First-principles data

orthorhombic Ge5Si (Imm2, No. 44), +0.5% biaxial strain in the (001) plane
functional: Tersoff (force field)
remark: without LO-TO splitting
ω_max(Γ): 425 1/cm

monoclinic SnSi4 (Cm, No. 8), -1% biaxial strain in the (010) plane
functional: HSE06@PBE
computed smallest valence-to-conduction band gap at the same k-point: 1.067 eV

trigonal MgZnO2 (P3m1, No. 156)
functional: GGA-PBEsol
cell volume per atom: 11.9 Å3/atom

monoclinic Al6P3As2Sb (C2, No. 5), +2.4% shear strain between [010] and [001]
functional: GGA-PBEsol
computed bandgap: 0.77 eV

Na2CoGeO4 (Pmn21), spins ferromagnetic
functional: GGA-PBEsol
cell volume per atom: 13.3 Å3/atom
experimental value: Na2CoGeO4 (Pc): volume 13.38 Å³/atom (diffraction)

tetragonal Sr2HfMnO6 (P4/mmm, No. 123), +4.5% uniaxial strain along [100], other dimensions held
functional: GGA-PBEsol
remark: not the ground state; doubtful
DOS near E_F (about ±0.2 eV): 0.210 states/eV per atom
spin polarisation near the Fermi level: 82.89 %

GaS (gallium monosulfide), 2D slab
functional: PBE0@PBE
computed smallest valence-to-conduction band gap at the same k-point: 4.054 eV

NiF2 (nickelous fluoride), 2D slab
functional: TPSS
computed bandgap: 2.06 eV

monoclinic CaMgZn4As4 (P2/m, No. 10), +0.75% shear strain between [100] and [010]
functional: PET-MAD-S 1.6+D3(BJ) (machine-learned potential)
remark: without LO-TO splitting
ω_max(Γ): 234 1/cm

orthorhombic TaVRe (Imma, No. 74), +2% uniaxial strain along [001], other dimensions held
functional: r2SCAN meta-GGA
DOS near E_F (about ±0.2 eV): 0.804 states/eV per atom

orthorhombic BaSrZr2O6 (Amm2, No. 38), +2% biaxial strain in the (001) plane
functional: MACE-MPA-0 (machine-learned potential)
cell volume per atom: 15.5 Å3/atom

tetragonal HfSi4Ge5 (I-4m2, No. 119)
functional: r2SCAN meta-GGA
lowest q = 0 optical phonon frequency ν_opt (minus sign if imaginary): 13.25 1/cm

trigonal Au9Ag2CuIn3 (P3m1, No. 156)
functional: GGA-PBE
a-axis lattice constant: 4.597 angstrom
cell length c: 16.97 angstrom
crystallographic density D_x: 12.82 g/cc
average nearest-neighbour interatomic distance: 2.735 angstrom
minimum first-shell coordination distance d_min of Au: 2.590 angstrom
largest Au–ligand distance in the first coordination shell: 3.407 angstrom

TiSTe (P-3m1)
functional: r2SCAN+rVV10
DOS near E_F (about ±0.2 eV): 0.371 states/eV per atom

rhombohedral InScO3 (R32, No. 155)
functional: DFT-LDA
E_form: -2.88 eV/atom

MoAl5 (P6322)
functional: LAK
DOS near E_F (about ±0.4 eV): 0.171 states/eV per atom

tetragonal BaPbSn2O6 (P4/mmm, No. 123)
functional: GGA-PBEsol
remark: doubtful
cell volume per atom: 13.7 Å3/atom

monoclinic SnSi3Ge4 (Cm, No. 8), -0.75% biaxial strain in the (100) plane
functional: GGA-PBEsol
cell volume per atom: 22.6 Å3/atom

Li2TaNbO6 (C2)
functional: SCAN
average electron effective mass: 1.78 m_0

β-quartz silicon(IV) oxide, +1.5% biaxial strain in the (0001) plane
functional: PBE0@PBE
computed smallest valence-to-conduction band gap at the same k-point: 8.439 eV
experimental value: unstrained SiO2 (P42/mnm): optical gap 8.75 eV (single crystal, 290 K, optical absorption threshold)

orthorhombic Ti3MoSi3Ge (Pmm2, No. 25)
functional: PET-MAD-S 1.6 (machine-learned potential)
remark: without LO-TO splitting
ω_max(Γ): 410 1/cm

cubic WN2 (tungsten dinitride) (Fd-3m, No. 227)
functional: GGA-PBE
remark: doubtful
ε(0): 30.6

trigonal NbMoS3Se (P3m1, No. 156), at 0.5 GPa
functional: GFN1-xTB (tight binding)
remark: doubtful: it relaxed to a cell whose proportions differ from the given one's by over 8%
cell volume per atom: 17.2 Å3/atom

WReSSe3, 2D slab, +1.5% biaxial strain in its plane
functional: r2SCAN meta-GGA
computed bandgap: 0.00 eV